DFT results

| Crystal | Symmetry | Method | Remark | Top optical phonon [cm⁻¹] | observed |
|---|---|---|---|---|---|
| Ba3CdNb2O9 | P-3m1 | r2SCAN | without LO-TO splitting | 816 | - |
| SrBiVO5 | P-1 | r2SCAN | without LO-TO splitting | 885 | - |
| ordered Hg0.25Zn0.75S | Pmn2_1 | r2SCANh | without LO-TO splitting | 337 | - |
| Sr2Nb2O7 | Cmcm | r2SCANh | without LO-TO splitting | 875 | Sr2Nb2O7 (Cmc21): highest zone-centre phonon 864.9 cm⁻¹ (300 K, Raman scattering) |